| Formula | Space group | System | Method | Remark | Result | measured |
|---|---|---|---|---|---|---|
| tetragonal AlNiCu | #99 | - | r2SCAN | - | formation energy -0.2 eV per atom | - |
| trigonal ordered Na0.5Li0.5TaS2 | #164 | - | r2SCAN | without LO-TO splitting | highest zone-center phonon frequency 431 cm⁻¹ | - |
| TiTaSnSe6 | P3m1 | - | LDA | - | volume 22 Å³ per atom | - |
| CdMg3SeTe3 | Amm2 | - | PBEsol | - | mean electron effective mass 0.15 electron masses | - |
| orthorhombic Au2SnS2Se | #36 | - | r2SCAN | - | mean electron effective mass 0.44 electron masses | - |
| Al5P2As2Sb | Imm2 | at 2 GPa | PET-OMAD-S (machine-learned potential) | - | mean lattice thermal conductivity at 300 K 22.38 W/(m K); mean lattice thermal conductivity at 300 K with a single isotope of each element 22.51 W/(m K) | - |
| cubic TiNH | #216 | - | PET-OMat-S (machine-learned potential) | - | lowest optical phonon at the zone centre (negative if imaginary) 331.0 cm⁻¹ | - |
| hexagonal lithium monoboride (LiB) | #194 | - | SOGGA | - | density of states within about 0.2 eV of the Fermi level 0.162 states/eV per atom; mean Fermi velocity 5.616 10⁵ m/s | - |
| rhombohedral LaGaO3 | R-3c | - | HSE06 | - | computed band gap 5.4 eV | LaGaO3 (Pnma): band gap 4.4 eV |
| delta-Pd2Al3 | - | -1% biaxial strain in the (11-20) plane | EAM (force field) | - | volume 18 Å³ per atom | - |
| CsInO2 | R-3m | - | PBEsol+D3 | - | elastic constant C13 45.31 GPa; elastic constant C33 169.1 GPa; elastic constant C44 34.48 GPa; Poisson's ratio (Hill average) 0.284; longitudinal speed of sound in a polycrystal 4.707 km/s; transverse speed of sound in a polycrystal 2.586 km/s | - |
| tetragonal Ti6IrPd | #139 | - | HSE12s | - | density of states within about 0.2 eV of the Fermi level 0.913 states/eV per atom | - |
| orthorhombic CaCdSn2O6 | #44 | - | SevenNet-0+D3(BJ) (machine-learned potential) | - | volume 13 Å³ per atom | - |
| monoclinic Y2ScAg3O6 | #12 | - | MACE-MPA-0+D3(BJ) (machine-learned potential) | - | formation energy -2.4 eV per atom | - |
| tetragonal Ti2TaLi | #123 | on the lattice of Ti2TaZn | PBEsol | - | mean distance to the nearest neighbour 2.737 Å; mean distance from the Li site to its 14 nearest neighbours 2.953 Å | - |
| monoclinic Pt2AgAu | #10 | - | r2SCAN | - | lattice constant a 4.861 Å; lattice constant b 2.803 Å; lattice constant c 5.004 Å; density 17.87 g/cm³; mean distance to the nearest neighbour 2.803 Å; β of the conventional cell 108.6 ° | - |